r²SCAN+U predicts that Mn2O3F (space group Amm2) has a ΔE<sub>f</sub> of -2.1 eV/atom. hybrid DFT (HSE06) gives Cu2AlBS4 (space group Pmn21) a calculated bandgap energy of 2.7 eV. r²SCAN, initial state alone gives F6K2RbSc (space group Fm-3m) (element: Rb) a site-averaged Rb 3d5/2 BE (initial-state approximation) of 104.07 eV and a range of initial-state Rb 3d5/2 binding energies across sites of 0.00 eV. DFT-PBE predicts that Rb2NiF6 (space group Fm-3m) has a crystal density of 3.52 g/cc, a decomposition energy (negative if stable) of -120 meV/atom and an atomization energy per atom of 3.70 eV/atom. DFT (r2SCAN) predicts that YFeO<sub>2</sub> (space group R-3m, no. 166) has a ΔE<sub>f</sub> of -2.5 eV/atom. linear response in PBEsol predicts that LiScMgPt (space group F-43m, no. 216) has an EPC constant λ of 0.46. DFT (r2SCAN) predicts that Bi<sub>2</sub>Mn<sub>5</sub>O<sub>12</sub> (space group R-3, no. 148) has a crystal density of 6.15 g/cc, a decomposition energy (negative if stable) of 86 meV/atom and an atomization energy per atom of 4.69 eV/atom. DFT (r2SCAN) predicts that Cs<sub>2</sub>Rb<sub>2</sub>KF<sub>5</sub> (space group P4<sub>2</sub>/m, no. 84) has an average volume per atom of 24 A^3/atom. DFT (r2SCAN) gives TcSb<sub>2</sub>O<sub>5</sub> (space group C2/m, no. 12) a net magnetic moment μ of 0.0 μB/atom. r²SCAN+D4 gives P<sub>2</sub>OSF<sub>4</sub> (space group P2<sub>1</sub>/m, no. 11) a net magnetic moment μ of 0.0 μB/atom. DFT (r2SCAN) gives Ca<sub>2</sub>ZrSi<sub>4</sub>O<sub>12</sub> (space group P2<sub>1</sub>/m, no. 11) an average volume per atom of 13 A^3/atom. r²SCAN, on the structure from r²SCANh, of the electrons alone, at long wavelengths predicts that chalcopyrite zinc silicon arsenide (space group I-42d, no. 122) has an index of refraction computed with r²SCAN of 3.311 and a birefringence Δn (r2SCAN) of 0.030. Experimentally, it has a refractive index of 3.1 (experimental value quoted from a compilation). r²SCAN+U gives Cs<sub>4</sub>Tl<sub>3</sub>Fe<sub>2</sub>F<sub>11</sub> (space group I4/mmm, no. 139) a ΔE<sub>f</sub> of -2.5 eV/atom. DFT (r2SCAN) gives SrPdAl2H2 (space group Cmcm) (no spin) a crystal density of 4.75 g/cc, an atomization energy per atom of 3.37 eV/atom and a Fermi-level density of states of 0.20 per eV per atom. DFT (r2SCAN) gives Ta<sub>3</sub>W<sub>2</sub>B<sub>4</sub>C<sub>3</sub> (space group P-6m2, no. 187) a net magnetic moment μ of 0.0 μB/atom. DFT (r2SCAN) gives Sr(SCN)<sub>2</sub> (strontium thiocyanate) (space group C2/c, no. 15) a ΔE<sub>f</sub> of -0.6 eV/atom. hybrid DFT (HSE06) predicts that Cs2I6Pd (space group I4/mmm) has a calculated smallest valence-to-conduction band separation at the same k-point of 1.29 eV. hybrid DFT (HSE06) gives hexagonal GaTe (space group P63/mmc) a calculated smallest valence-to-conduction band separation at the same k-point of 1.50 eV. In the lab, GaTe (P63/mmc) shows a smallest direct gap of 1.45 eV (film, optical transmission). spin-polarised G₀W₀@r²SCAN predicts that BaMn(TeO3)2 (space group R-3) (start: r²SCAN) has an energy of the lowest unoccupied d state above the CBM (G0W0 from r2SCAN) of 1.50 eV. DFT-PBE predicts that CsCuBeCl<sub>4</sub> (space group I-4, no. 82) has a crystal density of 2.77 g/cc, a decomposition energy (negative if stable) of 29 meV/atom and an atomization energy per atom of 3.31 eV/atom. DFT-PBE gives CsScO<sub>2</sub> (space group P6<sub>3</sub>mc, no. 186) a crystal density of 3.61 g/cc, a decomposition energy (negative if stable) of -50 meV/atom and an atomization energy per atom of 5.46 eV/atom. r²SCAN+U predicts that La<sub>4</sub>Co<sub>3</sub>O<sub>10</sub> (space group Fmm2, no. 42) has a crystal density of 7.05 g/cc, a decomposition energy (negative if stable) of 28 meV/atom and a Fermi-level density of states of 0.10 per eV per atom. DFT (r2SCAN) predicts that Ni<sub>6</sub>Sn<sub>2</sub>Ge (space group P-62m, no. 189) (treated as non-magnetic) has a bulk modulus of 150 GPa. DFT (r2SCAN) gives Cs2TeF6 (space group Fm-3m) a ΔE<sub>f</sub> of -2.6 eV/atom.